Q: What does DFT-r2SCAN give for the sodium lanthanum hafnium oxide NaLaHf2O6 in R3, #146?
A: The computed smallest direct gap is 4.722 eV.

Task: estimate the rVV10 result for CH6N4O4 in P21/c (at 8 GPa).
Answer: average volume per atom 7 A^3/atom
When CH6N4O4 (P21/c) at ambient pressure is measured, the volume is 9.09 Å³/atom (296 K, diffraction).

Q: What does PET-OMAD-S (machine-learned potential) give for ReSTe in F-43m, #216 (-1.5% uniaxial strain along [110])?
A: The strain energy E_s is 1.457 meV per atom and the stress along the uniaxial loading direction (positive for tension) is -1.567 GPa.

Task: estimate the LAK result for the zirconium tungsten niobium carbide ZrW2NbC4 in C2/m, #12 (+2.4% biaxial strain in the (001) plane).
Answer: average DOS within approximately ±0.2 eV of the Fermi level 0.274 states/eV per atom

Q: What does BEEF-vdW give for the mercury tungsten oxide HgWO4 in I4_1/a, #88?
A: The directional harmonic mean hole mass ⟨1/m_h*⟩⁻¹ is 2.643 m_e.

Q: What does DFT-r2SCAN give for the silver sodium indium telluride AgNaIn2Te4 in I-42m, #121?
A: The directional harmonic mean hole mass ⟨1/m_h*⟩⁻¹ is 0.301 m_e.

Task: estimate the B1WC result for the cesium manganese fluoride Cs2MnF6 in P-3m1, #164 (+1% biaxial strain in the (0001) plane).
Answer: largest single-site spin moment (m_max) 2.816 μ_B

Task: estimate the DFT-r2SCAN result for the Cu-Ag compound Cu3Ag in P6_3/mmc, #194.
Answer: E_form 0.1 eV/atom

Q: What does DFT-r2SCAN give for Zr2Ti2C3 in C2/m (+4.5% shear strain between [001] and [010])?
A: The average DOS within approximately ±0.2 eV of the Fermi level is 0.392 states/eV per atom, the strain energy E_s is 12.89 meV per atom and the shearing stress (τ) is 6.809 GPa.

Task: estimate the DFT-PBEsol result for the W-Mo-Ru-Ni compound WMoRuNi in Pmm2, #25.
Answer: lowest optical-branch frequency at the BZ center (negative for an imaginary mode) 74.70 cm^-1

Task: estimate the DFT-PBEsol result for SrTaF7 in P21/m.
Answer: directional harmonic mean hole mass ⟨1/m_h*⟩⁻¹ 3.900 m_e

Task: estimate the DFT-PBEsol result for spinel Ni2GeO4 (+3% uniaxial strain along [110]).
Answer: average volume per atom 10 A^3/atom